| Crystal | Symmetry | Case | Functional | Remark | Static k value | observed |
|---|---|---|---|---|---|---|
| SrAsPN4 | Cc | on the lattice of CaAsPN4 | DFT-PBEsol | - | 10 | - |
| CsRbAuP | No. 40 | - | DFT-PBEsol | doubtful | 15 | - |
| Sr<sub>2</sub>BiSbO<sub>6</sub> | No. 148 | pressurized to 4 GPa | DFT-PBEsol | - | 28 | - |
| Cu2CdSiS4 | Pmn21 | -0.75% uniaxial strain along [010] | DFT-r2SCAN | - | 9 | - |
| half-Heusler HfRhSb | - | - | DFT (LDA) | - | 21 | - |
| BeZn<sub>3</sub>SeTe<sub>3</sub> | No. 8 | - | DFT-r2SCAN | - | 10 | - |
| ScSnIO<sub>6</sub> | No. 149 | (0001) biaxial strain, ε = -1.2% | DFT-PBEsol | doubtful | 32 | - |
| Ba<sub>2</sub>HgO<sub>2</sub>Cl<sub>2</sub> | No. 12 | - | r2SCAN+D3(BJ)-ATM | - | 10 | - |
| Rb<sub>4</sub>OSe | No. 123 | - | DFT-PBEsol | doubtful: two programs disagree under PBEsol | 14 | - |
| LuGaF6 | R-3 | - | DFT-PBEsol | - | 6 | - |
| K<sub>2</sub>CdSnS<sub>4</sub> | No. 82 | pressurized to 2 GPa | DFT-PBEsol | - | 11 | - |
| Na<sub>2</sub>YSbS<sub>4</sub> | No. 10 | - | DFT-PBEsol | - | 36 | - |
| CaGeSeO<sub>6</sub> | No. 149 | - | DFT-PBEsol | - | 11 | - |
| AgLiSn<sub>2</sub>Br<sub>6</sub> | No. 146 | constrained to the NaLiSn<sub>2</sub>Br<sub>6</sub> lattice | DFT-r2SCAN | - | 12 | - |
| YAl<sub>3</sub>N<sub>4</sub> | No. 121 | constrained to the YGa<sub>3</sub>N<sub>4</sub> lattice | DFT-PBEsol | - | 12 | - |
| K<sub>2</sub>MgZnAu<sub>2</sub>Se<sub>4</sub> | No. 21 | - | r2SCAN+D3(BJ) | - | 11 | - |
| rock-salt BaO | No. 225 | - | DFT-r2SCAN | doubtful: two programs disagree under PBEsol | 59 | static permittivity = 31.1 (two-terminal capacitance at 1 MHz) |
| BaCdO<sub>2</sub> | No. 62 | - | DFT-PBEsol | doubtful | 19 | - |
| BaPbMgO<sub>2</sub>Br<sub>2</sub> | No. 8 | - | DFT-r2SCAN | - | 13 | - |
| MgGeSe2 | P-3m1 | - | DFT-PBEsol | doubtful | 53 | - |
| Ra<sub>4</sub>Sr<sub>2</sub>Se<sub>3</sub>S<sub>3</sub> | No. 5 | - | DFT-PBEsol | - | 15 | - |
| GeHfO<sub>3</sub> | No. 160 | - | DFT-PBEsol | - | 15 | - |
| ZnWO4 | I41/a | - | DFT-PBEsol | - | 29 | ZnWO4 (P2/c): static permittivity = 15 (microwave permittivity) |
| Ba<sub>2</sub>SrCaS<sub>4</sub> | No. 65 | - | DFT-r2SCAN | - | 17 | - |